Computed values

With MS-B86bl, we obtain for HfSc7As4 (I-42m) an atomic volume of 20 Å³/atom.
With DFT (r2SCAN), we obtain for CaTi2In4 (I4/mmm) an atomic volume of 22 Å³/atom.
With PET-OMat-S (machine-learned potential), we obtain for VNi2Zn (Cmmm) an atomic volume of 12 Å³/atom.
With DFT-PBEsol, we obtain for Mg3ZnIn4As4Se4 (R3m) an atomic volume of 27 Å³/atom.
Calculations on Sc4IrRh3Pt4Zn4 (P-43m) with PET-OMat-S (machine-learned potential) yield an atomic volume of 16 Å³/atom.
With DFT-PBEsol, we obtain for VMoTaO6 (P-421m) an atomic volume of 11 Å³/atom.
Calculations on Ni7PtCu (Fmm2) with DFT-PBEsol yield an atomic volume of 11 Å³/atom.
With rVV10, we obtain for AlGaTe5 (P1) (remark: doubtful: it relaxed to a cell whose proportions differ from the given one's by over 8%) an atomic volume of 33 Å³/atom.
With hybrid DFT (HSE06), we obtain for Ba3MgO (Pm-3m) an atomic volume of 35 Å³/atom.
With DFT (r2SCAN), we obtain for Ga2GeSe (I-42d) an atomic volume of 24 Å³/atom.
With EAM (force field), we obtain for Ti4Fe (I4/m) an atomic volume of 16 Å³/atom.
With DFT (r2SCAN), we obtain for Pt2AgGa2 (P4/mbm) an atomic volume of 16 Å³/atom.
With DFT (r2SCAN), we obtain for Y2Cu4AlGa3 (Amm2) an atomic volume of 17 Å³/atom.
With DFT (r2SCAN), we obtain for CuInSnTe3Se (P1) an atomic volume of 32 Å³/atom.
Calculations on Ta2NbWCo2 (Fmm2) with hybrid DFT (HSE06) yield an atomic volume of 15 Å³/atom.
Calculations on CdHg4Se3STe (C2221) with Stillinger-Weber (force field) yield an atomic volume of 28 Å³/atom.
Calculations on UCoAl (P-62m) with SevenNet-l3i5 (machine-learned potential) yield an atomic volume of 17 Å³/atom.
Calculations on TiAlBrCl5 (P1) with DFT-PBEsol yield an atomic volume of 22 Å³/atom.
With rMS-RPBEl, we obtain for In3S4 (Fd-3m) an atomic volume of 25 Å³/atom. In the lab, In3S4 (Fd-3m) shows a volume of 22.02 Å³/atom (diffraction).
Calculations on Be2Ge2PSb3 (C2) with hybrid DFT (HSE06) yield an atomic volume of 23 Å³/atom.
With DFT-PBEsol, we obtain for Mg2GaIn3O8 (R3m) an atomic volume of 12 Å³/atom.
Calculations on Pt4Pd3Sb (I4/mmm) with DFT (r2SCAN) yield an atomic volume of 16 Å³/atom.
With PET-MAD-S 1.6+D3(BJ) (machine-learned potential), we obtain for FrICl2 (R-3m) an atomic volume of 34 Å³/atom.
With MACE-MPA-0 (machine-learned potential), we obtain for Ba3SrAu8Al4Sn4 (I4mm) an atomic volume of 25 Å³/atom.
Calculations on Y6MgZn3Ga2 (Cm) with SevenNet-l3i5 (machine-learned potential) yield an atomic volume of 24 Å³/atom.
With DFT-PBEsol, we obtain for VH4O2ICl (Cm) (remark: not the ground state) an atomic volume of 14 Å³/atom.
Calculations on SrInP (P4/nmm) with PET-OMat-S (machine-learned potential) yield an atomic volume of 30 Å³/atom.
Calculations on Pd3AuIn (Cmcm) with DFT-PBEsol yield an atomic volume of 16 Å³/atom.
Calculations on Tl3CdSb (P21/m) with hybrid DFT (HSE06) yield an atomic volume of 29 Å³/atom.
Calculations on Ca2Ag8BiSb (P-4m2) with DFT-PBEsol yield an atomic volume of 20 Å³/atom.
With r2SCAN+D3(BJ), we obtain for ZrTi3Te12 (Cm) an atomic volume of 28 Å³/atom.
With PET-OMat-S (machine-learned potential), we obtain for Nb4Rh (R-3m) an atomic volume of 17 Å³/atom.